First-principles data

We ran DFT (r2SCAN) on Sc₂Fe₂Zn (No. 71) and found that its density is 5.336 g/cm³, its mean distance to the nearest neighbour is 2.521 Å, its lattice constant a is 4.045 Å, its lattice constant b is 5.200 Å, its lattice constant c is 7.901 Å and its mean distance from the Fe site to its first shell of neighbours is 2.291 Å. When Ti₂MnIr₂PdMg₂ (No. 115) is calculated with DFT (r2SCAN), the volume is 15.2 Å³/atom. When CdGaSbS (No. 160) (+3% biaxial strain in (112̄0), no Poisson relaxation) is calculated with DFT-PBEsol, the energy relative to the unstrained cell is 17.29 meV/atom and the mean in-plane stress, positive in tension is 3.446 GPa. When SnPd₂Te₃Se₃ (No. 156) is calculated with DFT (r2SCAN), the density of states within about 0.2 eV of the Fermi level is 0.403 states/eV per atom. We ran r2SCAN+D3(BJ) on 1T-platinum diselenide ((0001) biaxial strain, ε = +1.5%) and found that its density of states within about 0.2 eV of the Fermi level is 0.215 states/eV per atom, its mean Fermi velocity is 3.836 10⁵ m/s, its energy relative to the unstrained cell is 4.984 meV/atom and its mean in-plane stress, positive in tension is 2.541 GPa. We ran hybrid DFT (HSE06) on dichromium nitride (No. 141) and found that its theoretical band gap is 0.00 eV. As measured, Cr2N (P-31m) has a band gap of 0 eV (metallic, no gap). When Fe₉Al₃O₂ (No. 164) is calculated with PET-OMat-S (machine-learned potential) (remark: without LO-TO splitting), the highest zone-center phonon is 393 cm-1. We ran DFT-PBEsol on W₅Mo₇ (No. 10) (+2% biaxial strain in (001), no Poisson relaxation) (remark: doubtful) and found that its density of states within about 0.4 eV of the Fermi level is 0.572 states/eV per atom. When MgHf₂N (No. 12) is calculated with PET-OMat-S (machine-learned potential), the formation energy is -0.90 eV/atom. When WMg₆ (No. 225) is calculated with EAM (force field), the shear modulus (Hill average) is 26.36 GPa, the Young's modulus (Hill average) is 68.33 GPa, the elastic constant C11 is 75.89 GPa, the elastic constant C12 is 45.77 GPa, the elastic constant C44 is 38.34 GPa and the Poisson's ratio (Hill average) is 0.296. We ran DFT-PBEsol on NbAl₅ (No. 155) and found that its lowest optical phonon at the zone centre (negative if imaginary) is 153.9 cm⁻¹. When Ti₃N (No. 182) is calculated with WC (remark: doubtful: it includes the strain energy of another functional's geometry), the formation energy is -1.20 eV/atom. We ran rVV10 on Zr2SSe3 (Cm) (remark: doubtful: it relaxed to a cell whose proportions differ from the given one's by over 8%) and found that its volume is 21.1 Å³/atom. We ran DFT (r2SCAN) on Fr₉Bi₂Sb (No. 71) ((010) biaxial strain, ε = -1.5%) and found that its energy relative to the unstrained cell is 0.448 meV/atom and its mean in-plane stress, positive in tension is -0.087 GPa. We ran HSE12s on BaEu₂Cu₆Al₃ (No. 12) ((010) biaxial strain, ε = +2.4%) and found that its theoretical band gap is 0.00 eV. We ran MACE-MPA-0 (machine-learned potential) on VCrGaC (No. 164) (remark: without LO-TO splitting) and found that its highest zone-center phonon is 570 cm-1. When Sn3GePb10 (R3m) is calculated with PET-MAD-S 1.6 (machine-learned potential), the formation energy is 0.17 eV/atom. We ran WC on Ag4AuIn3 (P2/m) and found that its density of states within about 0.2 eV of the Fermi level is 0.279 states/eV per atom. When AgNCO (No. 11) (under an applied pressure of 3 GPa) is calculated with rev-vdW-DF2, the volume is 13.3 Å³/atom. Measurements on AgNCO (P21/m) at ambient pressure find a volume of 14.89 Å³/atom (diffraction). When WMoCo (No. 156) is calculated with DFT (LDA), the theoretical band gap is 0.00 eV. When TiZr₂S₅Se (No. 8) ((001) biaxial strain, ε = -2.25%) is calculated with r2SCAN+D3(BJ), the onset of strong absorption (10 per μm) is 1.455 eV, the reflectance at 589 nm is 39.74 %, the refractive index at 589 nm is 3.645, the extinction coefficient at 589 nm is 1.619, the refractive index at 193 nm is 1.974 and the extinction coefficient at 193 nm is 1.913. When ordered EuS₀.₅Te₀.₅ (No. 123) is calculated with MACE-MPA-0 (machine-learned potential), the formation energy is -1.81 eV/atom. We ran hybrid DFT (HSE06) on Ag2MnGaSe4 (Ama2) and found that its theoretical band gap is 0.00 eV. We ran DFT-PBEsol on AgGa2PSe2 (I-4m2) (+1% biaxial strain in the (001) plane) and found that its energy relative to the unstrained cell is 1.033 meV/atom and its mean in-plane stress, positive in tension is 0.776 GPa. When 36H-silicon carbide (No. 156) (+3% [0001] uniaxial strain) is calculated with r2SCAN+D4, the volume is 10.5 Å³/atom. As measured, unstrained SiC (P3m1) has a volume of 10.33 Å³/atom (diffraction). We ran DFT (r2SCAN) on Sc₆Al₂O (No. 225) and found that its formation energy is -0.98 eV/atom. When Cd₆Zn₂Se₅Te₃ (No. 156) is calculated with hybrid DFT (HSE06), the formation energy is -0.68 eV/atom. We ran MACE-MPA-0 (machine-learned potential) on Sr2Pt3Ag4 (Fmmm) and found that its lowest optical phonon at the zone centre (negative if imaginary) is 30.80 cm⁻¹. We ran PET-OMat-S (machine-learned potential) on FeMoSe4 (P2/c) and found that its formation energy is -0.28 eV/atom. When Fr₄CuBr₃ (No. 65) is calculated with PET-MAD-S 1.6+D3(BJ) (machine-learned potential) (remark: doubtful: it relaxed to a cell whose proportions differ from the given one's by over 8%), the bulk modulus is 13 GPa. We ran LAK on ZnIn₂S₂TeSe (No. 1) and found that its onset of strong absorption (10 per μm) is 2.865 eV, its reflectance at 589 nm is 22.18 %, its refractive index at 589 nm is 2.774, its extinction coefficient at 589 nm is 0.125, its refractive index at 193 nm is 2.069 and its extinction coefficient at 193 nm is 1.920. We ran HSE06+D3 on C₈H₂₆Al₂N₄ (No. 2) ((001) biaxial strain, ε = -1%) and found that its volume is 8.1 Å³/atom.